First-principles data

We ran PET-OMat-S (machine-learned potential) on Cd₂MgSTe₂ [Imm2, no. 44] (under biaxial strain of +1% in the (100) plane) and found that its strain energy is 1.219 meV per atom and its mean in-plane stress σ_∥ (positive = tensile) is 0.623 GPa. When Cd₄MgO₈Zn₃ [Pm, no. 6] ([001] axis strained uniaxially by -2.4%) is calculated with DFT-LDA, the calculated minimum vertical band gap is 0.359 eV. We ran r²SCAN on a 2D form of NbS₈W₃ (uniaxially strained by -1.2% along a shortest lattice vector) and found that its mean density of states in a window of roughly ±0.2 eV centred on E_F is 0.301 states/eV per atom. We ran SevenNet-0+D3(BJ) (machine-learned potential) on lead titanate [Amm2, no. 38] and found that its average volume per atom is 12.6 Å³ per atom. In the lab, PbTiO3 (P4mm) shows a volume of 12.66 Å³/atom (90 K, diffraction). When δ′-niobium nitride (starting from the P63/mmc structure) is calculated with r²SCAN, the mean density of states in a window of roughly ±0.2 eV centred on E_F is 0.182 states/eV per atom and the avg. Fermi velocity v_F is 4.626 10⁵ m/s. When Cd₂SSe [I2₁2₁2₁, no. 24] (under biaxial strain of -1% in the (001) plane) is calculated with HSE06@PBE (remark: doubtful: the k-mesh, or the interpolation on it, may be too coarse), the calculated band gap is 1.61 eV. When LiNaO₆Sn₄ [P-3m1, no. 164] is calculated with MACE-MPA-0 (machine-learned potential) (remark: without LO-TO splitting), the highest optical phonon frequency at Γ is 531 cm^-1. We ran GGA-PBE on CdZnSn2O6 [R3] and found that its cell length a is 5.478 angstrom, its c-axis lattice parameter is 14.70 angstrom, its density ρ is 6.665 g/cm³, its average nearest-neighbor distance is 2.088 angstrom, its smallest first-neighbour distance of zinc is 2.075 angstrom and its largest Zn–ligand distance in the first coordination shell is 2.075 angstrom. We ran HSE on manganese niobate [P4₂/mnm, no. 136] (in the MgNb₂O₆ lattice) and found that its largest local magnetic moment (spin contribution) is 4.469 Bohr magnetons. We ran GGA-PBEsol on Ir₂Sb [Fm-3m, no. 225] and found that its average volume per atom is 18.0 Å³ per atom. When Pb2BiTaS6 [C2/m] is calculated with GGA-PBE, the average volume per atom is 25.5 Å³ per atom. We ran GGA-PBEsol on Si3Ge5 [P-43m] and found that its hole effective mass (harmonic mean over directions) is 0.124 m0. We ran HSEsol on In5P2AsSb2 [Cm] and found that its calculated minimum vertical band gap is 0.326 eV. We ran GGA-PBE on C₂N₄Si [Cc, no. 9] (shear strain of +0.75% between the [010] and [001] directions) (remark: doubtful: the k-points may have missed a band edge, or a crossing of bands) and found that its m_e* is 1.35 m0. We ran GGA-PBEsol on a sheet of WMoSe4 and found that its ionization energy is 5.20 eV. We ran PBE+U on CsLaMnO4 [P4/nmm] and found that its formation enthalpy is -2.53 eV per atom. We ran PBE+D3(BJ) on HgPbSe₂ [R3m, no. 160] and found that its density ρ is 7.339 g/cm³, its average nearest-neighbor distance is 2.722 angstrom, its cell length a is 4.343 angstrom, its c-axis lattice parameter is 23.52 angstrom and its ⟨d⟩ from the Se site to its 3 NNs is 2.722 angstrom. When Pb3HfNb2O9 [Cmmm] (+1% biaxial strain in the (001) plane) is calculated with WC, the mean density of states in a window of roughly ±0.4 eV centred on E_F is 0.312 states/eV per atom, the strain energy is 3.269 meV per atom and the mean in-plane stress σ_∥ (positive = tensile) is 3.692 GPa. When GaInP₂ [P3m1, no. 156] (in the InGaAs₂ lattice) is calculated with DFT-LDA (remark: doubtful: the gap is so narrow that the bands may be crossed or inverted), the calculated band gap is 0.11 eV. When unstrained GaInP2 (alloy, F-43m) is measured, the band gap is 1.9 eV (295 K). When tellurium [C2/m, no. 12] is calculated with r²SCAN, the average volume per atom is 32.7 Å³ per atom. Measurements on Te (P3221) find a volume of 33.77 Å³/atom (diffraction). We ran GGA-PBE on Ni8GeSi7 [Pm] (+4.5% uniaxial strain along [100], other dimensions held) and found that its average nearest-neighbor distance is 2.329 angstrom, its smallest first-neighbour distance of silicon is 2.312 angstrom and its largest Si–ligand distance in the first coordination shell is 2.797 angstrom. We ran HSE on 2H-silicon carbide [P6₃mc, no. 186] (initialized in the wurtzite phase) and found that its calculated minimum vertical band gap is 5.095 eV. As measured, SiC (3C, F-43m) has a smallest direct gap of 6.0 eV (298 K). We ran PET-MAD-S 1.6 (machine-learned potential) on Ti3VC2N2 [Cm] (-1.2% biaxial strain in the (001) plane) and found that its average volume per atom is 9.4 Å³ per atom. When cadmium metastannate [R32, no. 155] (under biaxial strain of -1.5% in the (0001) plane) is calculated with MACE-MPA-0 (machine-learned potential) (remark: without LO-TO splitting), the highest optical phonon frequency at Γ is 613 cm^-1.